| formula | symmetry | case | functional | remark | result | lab value |
|---|---|---|---|---|---|---|
| MgCdZn3S5 | R3m | - | DFT-r2SCAN | - | electron effective mass 0.21 m₀ | - |
| SrGaPO | P3m1, no. 156 | in the unit cell of BaGaPO | DFT (LDA) | - | calculated band-gap energy 1.3 eV | - |
| MgZnSe2 | I-42d | - | DFT-r2SCAN | - | volume per atom 24 Å^3/atom | - |
| Sn2PbSi5 | Cmm2, no. 35 | - | DFT (LDA) | - | volume per atom 24 Å^3/atom | - |
| Mg3Y3CuSi2 | P-62m, no. 189 | - | DFT-r2SCAN | doubtful | phonon-limited basal-plane resistivity at 300 K 106.1 μΩ cm; ρ_c (phonon-limited, 300 K) 37.52 μΩ cm; electron-phonon interaction constant lambda 0.138; 300 K electron mean free path 12.20 nm | - |
| Be3Zn3S4Te2 | P3m1, no. 156 | - | WC | - | hole eff. mass (directional harmonic avg.) 0.356 m₀ | - |
| TiRhGe | P6_3/mmc, no. 194 | - | PBEsol+SOC | - | electronic density of states near the Fermi level (within about 0.2 eV) 0.632 states/eV per atom | - |
| Zr3C2 | R-3c, no. 167 | - | DFT-HSE06 | - | volume per atom 15 Å^3/atom | - |
| ZrPdIn2 | P4/mmm, no. 123 | - | DFT-PBEsol | - | Debye temperature derived from elastic moduli 281.5 K | - |
| Cu2GeS3 | Cmc2_1, no. 36 | - | DFT-HSE06 | - | calculated minimum direct band gap 1.501 eV; hole eff. mass (directional harmonic avg.) 0.685 m₀ | Cu2GeS3 (Cc): band gap = 1.65 eV (powder, 295 K, quantum-efficiency edge) |
| LiAgLuBiTe4 | P2/m, no. 10 | - | DFT-r2SCAN | - | avg. distance from Li to its 6 NNs 3.095 Å; avg. distance from Ag to its 6 NNs 3.018 Å | - |
| MgCN2 | R-3m, no. 166 | pressurized to 16 GPa | DFT-PBEsol | - | electron effective mass 0.95 m₀ | - |
| In6S2Se2Te5 | C2/m | - | r2SCAN+D3(BJ) | without LO-TO splitting | maximum zone-center phonon frequency (no LO-TO splitting) 274 cm-1 | - |
| CoPd3Ni8 | C2/m, no. 12 | - | DFT-HSE06 | - | volume per atom 12 Å^3/atom | - |
| ZrV3C4 | Pm-3m, no. 221 | in the unit cell of ZrTa3C4 | WC | - | electronic density of states near the Fermi level (within about 0.2 eV) 0.689 states/eV per atom | - |
| In3Ga2Al2As7 | R3m, no. 160 | in the unit cell of In3Ga2Al2P7 | DFT-HSE06 | - | calculated minimum direct band gap 1.330 eV | - |